Computed values

| formula | space group | method | volume [Å³/atom] | measured |
|---|---|---|---|---|
| RuAg6Pd2 | Immm | SevenNet-l3i5 (machine-learned potential) | 17.1 | - |
| ordered Mg0.4Cd0.5Hg0.1Te | C222 | r2SCAN | 34.7 | - |
| Zr3MnAl3Si2 | P-62m | r2SCAN+rVV10 | 16.5 | - |
| ordered Hg0.4Zn0.6S | Imm2 | Stillinger-Weber (force field) | 21.9 | - |
| Mg2SeI2 | P-3m1 | PBEsol+D3(BJ) | 26.2 | - |
| CsSrTeF | P4/nmm | PBEsol | 30.3 | - |
| CdZnS2 | Pmc21 | PBEsol | 21.8 | - |
| ordered Mg0.2Cd0.4Zn0.4Se | R3m | HSE06 | 26.1 | - |
| ordered K1.75Rb0.25PdSSe | P1 | MACE-MPA-0+D3(BJ) (machine-learned potential) | 25.1 | - |
| HfTi2S3Se3 | Cm | r2SCAN+D3(BJ) | 21.5 | - |
| Y2ZrAs3 | I4/mmm | r2SCAN | 23.0 | - |
| CaBi2O4 | C2/m | SevenNet-l3i5 (machine-learned potential) | 18.0 | - |
| ordered Mg0.5Hg0.5O | C2/c | HSE06 | 13.1 | - |
| ordered Mg0.5Hg0.25Zn0.25Se | I-42m | WC | 25.8 | - |
| ordered CdSe0.125S0.375Te0.5 | Pm | PBEsol | 29.7 | - |
| Pd8CdAu7Bi2 | Cm | PBEsol | 16.8 | - |
| orthorhombic PtSi | Pnma | rMS-RPBEl | 14.9 | volume 14.95 Å³/atom (diffraction) |
| MgHf2O5 | Cmcm | PBEsol | 13.1 | - |
| Sr4Ag6AlGaSn8 | I-42m | r2SCAN | 25.3 | - |
| Ti4W4Co4Ni3Pt | Immm | MACE-MPA-0 (machine-learned potential) | 13.5 | - |
| ordered PtPd5As0.5P0.5 | I4/mmm | PBEsol | 15.0 | - |
| Ag3Pd3Sn2 | Pmm2 | r2SCAN | 17.2 | - |
| Ca2C3 | Pnnm | r2SCAN | 17.0 | - |
| In2CAt2 | P-3m1 | rev-vdW-DF2 | 26.6 | - |
| ordered ZnTe0.25S0.75 | P-43m | r2SCAN+rVV10 | 21.4 | - |
| Ta4NbMo | Amm2 | r2SCAN | 17.6 | - |
| Ta2WAl | P4/mmm | OFR2 | 16.6 | - |
| Sc4BiTe3 | Pmmm | PBEsol | 24.9 | - |
| WC-type hafnium monosulfide | P-6m2 | PBEsol | 16.6 | - |
| CaAg2GeS4 | I222 | PBEsol | 20.9 | - |
| double perovskite Sr2ScSbO6 | P21/c | PET-OMAD-S (machine-learned potential) | 12.9 | - |
| Pt2NiCu3 | I41/amd | PBEsol | 12.5 | - |